{"formula": "Nb4Mo7Au6Si20", "sg": "I4/mmm", "xc": "DFT-r2SCAN", "volume [Å3/atom]": 14.4}
{"formula": "BaO48Sr16W8Zn7", "sg": "P-1", "xc": "DFT-r2SCAN", "volume [Å3/atom]": 12.9}
{"formula": "NaSr4SnSe4", "sg": "I-4", "xc": "DFT-r2SCAN", "volume [Å3/atom]": 30.9}
{"formula": "IrCu3", "sg": "I4/mmm", "xc": "DFT-r2SCAN", "volume [Å3/atom]": 12.3}
{"formula": "GaIrO8V2", "sg": "Cm", "xc": "r²SCAN+U", "volume [Å3/atom]": 10.1}
{"formula": "TlTbS2", "sg": "P63/mmc", "xc": "r²SCAN+rVV10", "volume [Å3/atom]": 25.9}
{"formula": "CaNaO6ScW", "sg": "P21", "xc": "r²SCAN+U", "volume [Å3/atom]": 11.8}
{"formula": "Co9Ti3Si16B2O50", "sg": "P-1", "xc": "r²SCAN+U+rVV10", "volume [Å3/atom]": 11.4}
{"formula": "Tl5Cu4Sc10S20", "sg": "P-1", "xc": "r²SCAN+rVV10", "volume [Å3/atom]": 20.7}
{"formula": "As2CuO8Sr2", "sg": "C2/m", "xc": "DFT-PBEsol", "volume [Å3/atom]": 15.2}
{"formula": "AlAs3Ga2Ge3O18", "sg": "P312", "xc": "r²SCAN+rVV10", "volume [Å3/atom]": 9.2}
{"formula": "AlS3Si2Zr3", "sg": "Pmmn", "xc": "DFT-r2SCAN", "volume [Å3/atom]": 17.5}
{"formula": "Rb2MgCdF6", "sg": "P4/mmm", "xc": "DFT-r2SCAN", "volume [Å3/atom]": 15.2}
{"formula": "BIn2Mn6", "sg": "Fm-3m", "xc": "DFT-r2SCAN", "volume [Å3/atom]": 15.2}
{"formula": "Sc6Sn2B", "sg": "Fm-3m", "xc": "DFT-r2SCAN", "volume [Å3/atom]": 21.4}
{"formula": "NaSrGeSe", "sg": "P-42m", "xc": "r²SCAN+rVV10", "volume [Å3/atom]": 28.2}
{"formula": "AgHg2Zr5", "sg": "I4/mmm", "xc": "DFT-r2SCAN", "volume [Å3/atom]": 21.1}
{"formula": "CuPt-ordered Ga0.5Al0.5As", "sg": "R3m", "xc": "DFT-HSE06", "volume [Å3/atom]": 22.9}
{"formula": "Ca2KO10Ta3", "sg": "P-1", "xc": "DFT-r2SCAN", "volume [Å3/atom]": 13.9}
{"formula": "CSc3Si", "sg": "Cmcm", "xc": "DFT-r2SCAN", "volume [Å3/atom]": 17.3}
{"formula": "CrIr3", "sg": "I4/mmm", "xc": "DFT-r2SCAN", "volume [Å3/atom]": 13.8}
{"formula": "GaN2TiV2", "sg": "P63/mmc", "xc": "DFT-r2SCAN", "volume [Å3/atom]": 11.1}
{"formula": "CuMgN4PSi", "sg": "I-4", "xc": "DFT-r2SCAN", "volume [Å3/atom]": 10.1}
{"formula": "CuLa3O3Se2", "sg": "P4/nmm", "xc": "DFT-r2SCAN", "volume [Å3/atom]": 19.6}
{"formula": "AlO6TaTh", "sg": "P212121", "xc": "DFT-HSE06", "volume [Å3/atom]": 12.0}
{"formula": "GaIrLiTa", "sg": "F-43m", "xc": "r²SCAN+rVV10", "volume [Å3/atom]": 14.2}
{"formula": "NdO12Ta3Y2", "sg": "C2/c", "xc": "DFT-r2SCAN", "volume [Å3/atom]": 12.6}
{"formula": "AlLa2Mg16", "sg": "R3m", "xc": "DFT-r2SCAN", "volume [Å3/atom]": 24.3}
{"formula": "Pt15RuS16", "sg": "I-4", "xc": "DFT-r2SCAN", "volume [Å3/atom]": 17.2}
{"formula": "Au7Hg", "sg": "I4/mmm", "xc": "DFT-r2SCAN", "volume [Å3/atom]": 18.0}
{"formula": "C3Tc2Zr2", "sg": "C2/m", "xc": "PBE0", "volume [Å3/atom]": 12.5}
{"formula": "Cl4CuGa", "sg": "P-43n", "xc": "DFT-HSE06", "volume [Å3/atom]": 35.0, "measured": "Cl4CuGa (P-42c): volume = 24.90 Å³/atom (288 K, diffraction)"}